Simulation summary

cobalt distannide (I4/mcm) was studied in DFT (LDA), where its lowest ω_opt(Γ) (< 0 if imaginary) equals 105.0 cm⁻¹.

Within DFT-PBEsol, CsBrF2 (R-3m) (+1.5% (0001) biaxial strain, out-of-plane dimension fixed) is found to have a total (electronic + ionic) dielectric constant of 8.8.

Within DFT-PBEsol, the iridium rhodium copper silicide IrRhCuSi (F-43m) is found to have a θ_D^el of 385.8 K.

Within DFT-PBEsol, gadolinium orthoniobate (I41/amd) is found to have a magnetization M of 1.17 μB/atom.

the magnesium palladium silicide Mg2PdSi2 (P4/mbm) was studied in DFT-PBEsol, where its lowest ω_opt(Γ) (< 0 if imaginary) equals 48.28 cm⁻¹.

In the lab, unstrained Sb2Te3 (rhombohedral, R-3m) shows a highest zone-centre phonon of 165 cm⁻¹ (Raman spectroscopy). Within r²SCAN+D3(BJ), rhombohedral diantimony tritelluride (R-3m) (applied [11-20]–[0001] shear of +2.4%) (remark: without LO-TO splitting) is found to have an ω_max(Γ) of 174 cm⁻¹.

Within DFT-r2SCAN, Sr2Pt2Si5Ge (Amm2) is found to have a formation energy of -0.69 eV/atom.

TaTi3Ge2 (I4mm) was studied in DFT-HSE06, where its volume per atom equals 16.0 Å³ per atom.

Within DFT-PBEsol, wolframite-type gallium orthotantalate is found to have a G_VRH of 89.14 GPa, a Hill Young's modulus E_H of 234.6 GPa, a polycrystalline Poisson's ratio ν (Hill average) of 0.316, a v_L (polycrystal) of 6.350 km s⁻¹ and a v_t (polycrystal) of 3.295 km s⁻¹.

Within DFT-r2SCAN, SrRhSn intermetallic (P4/nmm) (under uniaxial strain of +3% in the [110] direction) is found to have a lattice parameter a of 4.604 angstrom, a unit cell dimension c of 7.401 angstrom, a mass density of 6.549 g/cm³, a ⟨d_NN⟩ of 2.878 angstrom, a shortest Sr nearest-neighbour distance of 3.263 angstrom and a longest center-to-vertex distance in the Sr coordination polyhedron of 3.440 angstrom.

Within DFT-HSE06, the aluminum tin selenide Al2SnSe (I-42d) ((110) in-plane biaxial strain of +3%) is found to have a calculated smallest valence-to-conduction band gap at the same k-point of 1.286 eV.

CoPdNi4 intermetallic (Cmmm) ((001) in-plane biaxial strain of +0.75%) was studied in DFT-r2SCAN, where its lowest ω_opt(Γ) (< 0 if imaginary) equals 146.8 cm⁻¹.

Within PET-OMat-S (machine-learned potential), TiAlAg2 (Cmcm) is found to have a compression modulus of 104 GPa.

Nb3Mo2Rh (P4/mmm) was studied in DFT-r2SCAN, where its density of states within about 0.2 eV of the Fermi energy equals 0.636 states/eV per atom, its isotropically averaged Drude plasma energy equals 4.311 eV, its in-plane Drude plasma frequency equals 4.569 eV, its Drude plasma energy ħω_p along the c axis equals 3.743 eV, its mean ρ_0 × λ over crystal directions equals 13.88 10⁻¹⁶ Ω m² and its resistivity–mean free path product in the basal plane equals 12.30 10⁻¹⁶ Ω m².

Within PBE0-1/3+SOC, the francium bismuth bromide FrBiBr6 (R-3) ((11-20) in-plane biaxial strain of +2.25%) is found to have a volume per atom of 41.3 Å³ per atom.

Within DFT (LDA), Cr2Ir intermetallic (Fd-3m) is found to have a density of states within about 0.2 eV of the Fermi energy of 0.716 states/eV per atom.

Within HSE06+D3(BJ), the niobium telluride Nb3Te2 (I4/mmm) ((001) in-plane biaxial strain of +1%) is found to have a calculated E_gap of 0.00 eV.

Within MS-B86bl, TiAuZnAl intermetallic (Pmmm) is found to have a calculated E_gap of 0.00 eV.

Within DFT (LDA), Ag2InGaBr4I4 (P1) is found to have a CBM effective mass of 0.41 m0.

BaCaCd2Ag2 intermetallic (P-3m1) (at the lattice parameters of BaCaAu2Ag2) was studied in DFT-r2SCAN, where its density of states within about 0.2 eV of the Fermi energy equals 0.585 states/eV per atom, its isotropically averaged Drude plasma energy equals 4.391 eV, its in-plane Drude plasma frequency equals 5.014 eV, its mean ρ_0 × λ over crystal directions equals 16.31 10⁻¹⁶ Ω m² and its resistivity–mean free path product in the basal plane equals 13.19 10⁻¹⁶ Ω m².

SnGeSe4 (C2) (-3% uniaxial strain along [100], other dimensions held) was studied in DFT-PBEsol (remark: without LO-TO splitting), where its ω_max(Γ) equals 281 cm⁻¹.

Within DFT-PBEsol, the thallium palladium mercury chloride Tl2PdHgCl6 (C2/m) is found to have a volume per atom of 27.8 Å³ per atom.

Rh3Ag intermetallic (Cmmm) was studied in DFT (LDA), where its density of states within about 0.2 eV of the Fermi energy equals 1.667 states/eV per atom and its avg. Fermi velocity v_F equals 3.099 10⁵ m/s.

Within SCAN+rVV10, the barium silver aluminum silicide BaAgAl2Si (Imm2) is found to have a calculated E_gap of 0.00 eV.